Calculated properties

[PBE] PdIr3Ge2Si2 (Pm): DOS within ~0.2 eV of EF = 0.279 states/eV per atom
[PBE] OsK2Cl5Br (I4mm, #107): DOS within ~0.2 eV of EF = 0.617 states/eV per atom, near-EF spin polarization = -99.96 %, maximum local spin moment = 1.347 μB
[LDA] Ti2HgC2 (P4mm), +1.5% uniaxial strain along [110]: DOS within ~0.2 eV of EF = 0.317 states/eV per atom
[rev-vdW-DF2] NbHfO4 (P-4m2, #115), -1% biaxial strain in the (001) plane (remark: doubtful: the average over energy may be far from the value at the Fermi level itself, and can even change the other way): DOS within ~0.2 eV of EF = 0.660 states/eV per atom
[PBEsol] HgInO (Cmme, #67), at 9 GPa: DOS within ~0.2 eV of EF = 0.350 states/eV per atom
[PBE] ZrTa2HfSi4 (Pmm2, #25): DOS within ~0.2 eV of EF = 0.456 states/eV per atom
[PBEsol] Ag3Zn3InSn (Pm): DOS within ~0.2 eV of EF = 0.338 states/eV per atom
[r²SCAN] Sb2AlAs3 (I-4m2, #119): DOS within ~0.2 eV of EF = 0.288 states/eV per atom
[PBEsol] SnAlZn3Pt3 (Amm2, #38), at 12 GPa: DOS within ~0.2 eV of EF = 0.282 states/eV per atom
[PBEsol] Ti2MoPtSi4 (Pm), +2% biaxial strain in the (001) plane (remark: doubtful: the average over energy may be far from the value at the Fermi level itself, and can even change the other way): DOS within ~0.2 eV of EF = 0.687 states/eV per atom
[AM05] LiGaGe (P63mc), +1% biaxial strain in the (0001) plane (remark: doubtful): DOS within ~0.2 eV of EF = 0.088 states/eV per atom
[PW91] FeIrPdNi (Pmmm): DOS within ~0.2 eV of EF = 0.874 states/eV per atom, mean magnitude of the group velocity on the Fermi surface = 3.397 10⁵ m/s, near-EF spin polarization = -6.51 %, maximum local spin moment = 3.096 μB
[r²SCAN] ZrNbS2Te2, 2D form, -2.4% biaxial strain in its plane: DOS within ~0.2 eV of EF = 0.562 states/eV per atom, ΔE vs. the undeformed cell = 11.95 meV per atom, mean in-plane stress (σxx + σyy)/2 (negative in compression) = -2.023 N/m
[PBE] Ta2NbN3 (P-6) (remark: doubtful): DOS within ~0.2 eV of EF = 0.103 states/eV per atom
[PBE] NbZrPb2O6 (P4/mmm, #123): DOS within ~0.2 eV of EF = 0.349 states/eV per atom
[PBE] body-centered cubic Ni: DOS within ~0.2 eV of EF = 1.662 states/eV per atom, mean magnitude of the group velocity on the Fermi surface = 2.666 10⁵ m/s, near-EF spin polarization = -64.83 %, maximum local spin moment = 0.542 μB; vs experiment: Ni (Fm-3m): ordered moment = 0.6 μB (for Ni, reduced to saturation at 0 K)
[PBEsol] CrBrCl (P4/nmm, #129): DOS within ~0.2 eV of EF = 1.389 states/eV per atom, near-EF spin polarization = 100 %, maximum local spin moment = 3.843 μB
[PBEsol] IrTi3Si4 (Pm, #6), -1% uniaxial strain along [001]: DOS within ~0.2 eV of EF = 0.549 states/eV per atom, ΔE vs. the undeformed cell = 0.572 meV per atom, uniaxial normal stress (compression negative) = -1.280 GPa
[PBEsol] Co3Fe (Cmmm, #65), -2.4% biaxial strain in the (001) plane (remark: doubtful): DOS within ~0.2 eV of EF = 1.023 states/eV per atom, near-EF spin polarization = -61.75 %
[PW91] Sr2N (R-3m, #166), +0.8% uniaxial strain along [0001]: DOS within ~0.2 eV of EF = 0.324 states/eV per atom, mean magnitude of the group velocity on the Fermi surface = 4.656 10⁵ m/s, ΔE vs. the undeformed cell = 0.175 meV per atom, uniaxial normal stress (compression negative) = 0.324 GPa
[PBEsol] L10 GaTi, at 3 GPa: DOS within ~0.2 eV of EF = 0.715 states/eV per atom, mean magnitude of the group velocity on the Fermi surface = 4.183 10⁵ m/s
[r2SCAN+D3(BJ)] ZnPbSSe (P4/mmm, #123), at 6 GPa: DOS within ~0.2 eV of EF = 0.182 states/eV per atom, mean magnitude of the group velocity on the Fermi surface = 8.026 10⁵ m/s
[PBE] MnTaB4 (R3m, #160), -2% biaxial strain in the (0001) plane: DOS within ~0.2 eV of EF = 0.410 states/eV per atom, near-EF spin polarization = 19.48 %, maximum local spin moment = 1.381 μB
[PBE] HfSTe, 2D form, +0.5% biaxial strain in its plane (remark: doubtful): DOS within ~0.2 eV of EF = 0.155 states/eV per atom